First-principles data

RPBE gives B2 RuSi (-4.5% uniaxial strain along [001]) a mean atomic volume of 12.5 Å³ per atom.

GGA-PBE gives monoclinic In6AlN7 in No. 12 a mean atomic volume of 12.4 Å³ per atom.

PET-OMAD-S (machine-learned potential) gives zinc-blende GaBi (+1% uniaxial strain along [110]) a mean atomic volume of 31.8 Å³ per atom.

Experimentally, NaSi (C2/c) has a volume of 24.23 Å³/atom (293 K, diffraction). GGA-PBEsol predicts that monoclinic NaSi in No. 15 has a mean atomic volume of 23.0 Å³ per atom.

PBE+D3 gives GaAlNP in P3m1 (at 6 GPa) a mean atomic volume of 15.1 Å³ per atom.

GGA-PBE predicts that tetragonal Ba2ScNbO6 in No. 123 has a mean atomic volume of 14.3 Å³ per atom.

When TiO2 (P42/mnm) at ambient pressure is measured, the volume is 10.40 Å³/atom (diffraction). LDA predicts that tetragonal TiO2 in No. 137 (at 7.5 GPa) has a mean atomic volume of 9.0 Å³ per atom.

In the lab, CdTe (F-43m) shows a volume of 34.01 Å³/atom (diffraction). GGA-PBEsol gives 4H-CdTe a mean atomic volume of 33.9 Å³ per atom.

GGA-PBE predicts that Hf2Ta5C7 in I4/mmm (+2% uniaxial strain along [110]) has a mean atomic volume of 11.7 Å³ per atom.

PET-OMat-S (machine-learned potential) predicts that Nb3VO8 in Cmmm (+2.4% uniaxial strain along [001]) has a mean atomic volume of 12.2 Å³ per atom.

rSCAN gives rhombohedral ordered W0.4Mo0.6 in No. 166 (at 5 GPa) a mean atomic volume of 15.9 Å³ per atom.

Experiment gives unstrained BaH2 (Pnma) a volume of 18.54 Å³/atom (diffraction). CHGNet 0.3.0+D3(BJ) (machine-learned potential) gives BaH2 in Pnma (-2.4% uniaxial strain along [100]) a mean atomic volume of 17.6 Å³ per atom.